First-principles data

compound, symmetry, case, functional, remark, result, lab value
ordered Ga0.2Al0.8As, "Imm2, #44", "(100) face, 4.1 Å film", RPBE, -, electron affinity 3.4 eV, -
TaRuO4, "Cmmm, #65", "(100) face, 9.6 Å film", DFT-PBE, doubtful: it includes the strain energy of another functional's geometry, surface energy 1.3 J/m2, -
AlN, Fm-3m, "(001) surface, 8.1 Å film", DFT-PBEsol, -, surface energy 1.5 J/m2, -
SrPtIn2, Cmcm, "(001) surface, 7.9 Å film", DFT-PBEsol, -, mean distance to the nearest neighbour 2.809 Å; distance between the film's outermost nuclei 6.796 Å; shortest distance between two atoms 2.726 Å, -
ordered Sn0.25Si0.25Ge0.5, "I-42d, #122", "(110) face, 6.3 Å film, hydrogen-capped", DFT-PBE, -, ionization energy 4.7 eV, -
CdZn2S3, R3, "P substituting for S (site 4 of 4), 1 in 12", DFT-PBE, doubtful, net spin moment of the cell 0.483 μB; largest spin moment on one atom 0.100 μB, -
ZrTiSi2O8, P1, -, DFT-PBEsol, doubtful: the cell and its end members may not have kept one structure, energy of mixing from TiSiO4 and ZrSiO4 in the C2 structure 15.33 meV/atom, -
ordered AlP0.5As0.5, "R3m, #160", "(11-20) face, 9.9 Å film", rev-vdW-DF2, -, electron affinity 4.8 eV, -
ilmenite sodium antimonate, "R-3, #148", -, DFT-r2SCAN, -, volume 13 Å³/atom, volume = 12.92 Å³/atom (diffraction)
Fe2S3, R-3c, "(0001) surface, 4.7 Å film", DFT-PBE, doubtful, surface energy 0.8 J/m2, -
GaAlNP, "R3m, #160", "(11-20) face, 3.5 Å film", WC, -, ionization energy 5.9 eV, -
germanium, -, "substitutional As, 6.25% As", GFN1-xTB (tight binding), -, density of states within about 0.4 eV of the Fermi level 0.226 states/eV per atom, -
InGaSe3, "R3m, #160", "ultrathin sheet, 2 layers", PBE+D3(BJ), -, mean distance to the nearest neighbour 2.511 Å; height between the outermost atoms 16.12 Å; mean spacing of the layers 9.587 Å, -
MoTiC2, "P-6m2, #187", "(11-20) face, 3.6 Å film", DFT-PBEsol, -, work function 4.1 eV, -
ordered Ge0.2Si0.8, "R3m, #160", "neutral Si-site vacancy (site 5 of 8), 30-atom cell, Si-rich", DFT-PBEsol, -, formation energy 3.4 eV, -
PtNi2, "P-3m1, #164", "(10-11) face, 4.3 Å film", EAM (force field), -, surface energy 2.4 J/m2, -
Heusler TiCo2Mn, "Fm-3m, #225", "(110) face, 6.2 Å film", DFT-r2SCAN, doubtful, work function 4.5 eV, -
AlGaO3, "Cm, #8", -, SevenNet-l3i5 (machine-learned potential), -, formation energy -2.4 eV/atom, -
antimony trisulfide, -, ultrathin sheet, MACE-MPA-0 (machine-learned potential), -, formation energy -0.2 eV/atom, -
InGa3N4, Pm, "neutral N vacancy (site 3 of 4), 32-atom cell", DFT-PBE, -, mean outward shift of the defect site's first shell of neighbours -0.013 Å; largest shift of a host atom 0.369 Å, -
ReRuB4, "P-6m2, #187", -, DFT-r2SCAN, -, lattice constant a 2.909 Å; lattice constant c 7.358 Å, -
PtNiGeSi, "Pmm2, #25", "(110) face, 9.5 Å film", DFT-PBE, -, density of states within about 0.2 eV of the Fermi level 0.234 states/eV per atom, -
TaWSi4, "Cmmm, #65", "(010) face, 8.0 Å film", DFT-r2SCAN, -, surface energy 2.3 J/m2, -
PbMgO2, P4/nmm, "(100) surface, 4.8 Å film", DFT-PBE, -, surface energy 1.0 J/m2, -